Calculated properties

Q: What does HSE06 give for CsCdScSe3 (P21/m)?
A: The computed band gap Eg is 2.68 eV.

Task: estimate the HSE06 result for SrInAlGe2 (P3m1).
Answer: computed band gap Eg 0.00 eV

Q: What does r²SCAN give for Pt4Rh4W (No. 1)?
A: The computed band gap Eg is 0.00 eV.

Q: What does HSE06 give for C6H4F3N (P212121)?
A: The computed band gap Eg is 4.68 eV.

Q: What does HSE06 give for Al2Rb2P2O (No. 12)?
A: The computed band gap Eg is 2.88 eV.

Q: What does GW (G0W0@r²SCAN) give for Sn7TiO16 (No. 71)?
A: The computed band gap Eg is 3.74 eV.

Task: estimate the r²SCAN+rVV10 result for Cs3Pm2ErTe6 (C2/m) (remark: 4f levels left out).
Answer: computed band gap Eg 1.50 eV

Q: What does HSE06 give for Cr2O5 (dichromium pentoxide) (No. 59)?
A: The computed band gap Eg is 2.99 eV.

Q: What does r²SCAN+rVV10 give for C10H18CuN2O8 (P21/c)?
A: The computed band gap Eg is 1.36 eV.

Task: estimate the HSE06 result for C20H10La2O18 (No. 2).
Answer: computed band gap Eg 3.82 eV

Q: What does HSE06 give for PbTl6Br8 (No. 148)?
A: The computed band gap Eg is 3.62 eV.

Q: What does r²SCAN give for Ga3Pt4MnSr2 (No. 115)?
A: The computed band gap Eg is 0.00 eV.

Task: estimate the r²SCAN result for CuPSe3 (P42/mnm).
Answer: computed band gap Eg 0.79 eV

Task: estimate the HSE06 result for RbNb3O12Te2 (No. 57).
Answer: computed band gap Eg 3.86 eV

Task: estimate the r²SCAN result for ZrNi4Al (F-43m).
Answer: computed band gap Eg 0.00 eV

Q: What does HSE06 give for Pd4Zr3Sb4 (No. 6)?
A: The computed band gap Eg is 0.00 eV.

Q: What does HSE06 give for Mo2NpK3O10 (No. 2)?
A: The computed band gap Eg is 3.96 eV.

Task: estimate the HSE06 result for KTl2TmF6 (P21/c) (remark: 4f levels left out).
Answer: computed band gap Eg 5.75 eV

Q: What does HSE06 give for Cs2ScW3O12 (R-3m)?
A: The computed band gap Eg is 0.00 eV.

Task: estimate the r²SCAN+rVV10 result for PdMo(NH3)4O4 (I41/amd).
Answer: computed band gap Eg 3.49 eV

Q: What does r²SCAN+rVV10 give for C8H15F6N2P (P21/m)?
A: The computed band gap Eg is 5.44 eV.

Task: estimate the r²SCAN+U result for W5Li7O16 (No. 1).
Answer: computed band gap Eg 1.70 eV

Task: estimate the HSE06 result for VThO4F (No. 12).
Answer: computed band gap Eg 4.65 eV

Q: What does HSE06 give for C10H18Cu3N4O16P4 (P-1)?
A: The computed band gap Eg is 3.73 eV.

Q: What does HSE06 give for AuLa5S4 (No. 12)?
A: The computed band gap Eg is 0.00 eV.

Q: What does r²SCAN give for RhNiLa4 (No. 11)?
A: The computed band gap Eg is 0.00 eV.

Q: What does HSE06 give for K3Li2Ba3Al4O2(BO3)6F (P-62c)?
A: The computed band gap Eg is 5.88 eV.

Q: What does r²SCAN give for K3Cd2PdF9 (P-3m1)?
A: The computed band gap Eg is 1.98 eV.

Task: estimate the HSE06 result for Tl3Sm2TmSe6 (C2/m) (remark: 4f levels left out).
Answer: computed band gap Eg 1.68 eV

Task: estimate the HSE06 result for La5N4F (No. 71).
Answer: computed band gap Eg 0.00 eV

As measured, TaO2 (P42/mnm) has a band gap of 0.3 eV (film, spectroscopic ellipsometry).
Task: estimate the HSE06 result for TaO2 (tantalum dioxide) (No. 61).
Answer: computed band gap Eg 0.48 eV

Task: estimate the r²SCAN result for Al6Cu6Hf (No. 71).
Answer: computed band gap Eg 0.00 eV